cubic SrSnO3 by rigid-ion Morse (force field) => volume 13.5 Å³/atom; vs observed: SrSnO3 (Pnma): volume = 13.07 Å³/atom (diffraction)
FeB (Pnma), uniaxial strain ∥ [100]: -3% by PBE => net magnetic moment 0.54 μB/atom; vs observed: unstrained FeB (FeB type, Pnma): saturation moment per atom = 0.56 μB (bulk magnetic measurements)
CdCuF4 (P4/mmm) by PBE (remark: not the ground state) => largest spin moment on one atom 0.881 μB
NbZrCN (P4/mmm) by r2SCAN => bulk modulus 282 GPa
Pr2CuS4 (I4/mmm) by PET-OMat-S (machine-learned potential) => volume 21.6 Å³/atom
rutile TiO2, uniaxial strain ∥ [001]: -0.8% by r2SCAN => hole mass (harmonic mean over directions) 2.906 m_e, energy relative to the unstrained cell 0.853 meV/atom, uniaxial stress, positive in tension -3.318 GPa; vs observed: unstrained TiO2 (anatase, I41/amd): hole mass = 0.8 m_e (298 K)
Sr2InTaO6 (C2/m) by PBE => energy relative to the P4/mmm structure -89.72 meV/atom
Pb3ZrNb2O9 (Pm), on the lattice of Pb3ZrTi2O9 by SCAN => density of states within about 0.4 eV of the Fermi level 0.300 states/eV per atom
GeSi2N4 (Cc) by LDA => mean electron effective mass 0.63 m_e
Ga8PAs6Sb (Pmm2), -2% (001) biaxial strain by HSE06@PBE => calculated band gap 1.13 eV
tetrataenite (NiFe), at a pressure of 15 GPa by PBEsol => lowest optical phonon at the zone centre (negative if imaginary) 235.3 cm⁻¹
BaCaZr2O6 (Fm-3m) by PBEsol+U (remark: doubtful) => hole mass (harmonic mean over directions) 1.240 m_e
Hg4Zn4S7Se (P3m1), -1.5% uniaxial strain along [0001] by PW91 => calculated smallest direct gap 0.169 eV
TiGe (F-43m) by HSE06 => calculated smallest direct gap 0.751 eV
SrBiSbO6 (P312), at a pressure of 10 GPa by PET-OMat-S (machine-learned potential) => volume 14.3 Å³/atom
Na3Co3GeO8 (P2/m) by PBEsol => density 4.931 g/cm³, mean distance to the nearest neighbour 1.991 Å, lattice constant a 4.929 Å, lattice constant b 5.736 Å, lattice constant c 5.590 Å, β of the conventional cell 108.0 °